Calculated properties

1. tetragonal MoGe2: DFT (r2SCAN) volume per atom 15 Å³/atom [experiment: MoGe2 (Pnma): volume = 15.65 Å³/atom (diffraction)]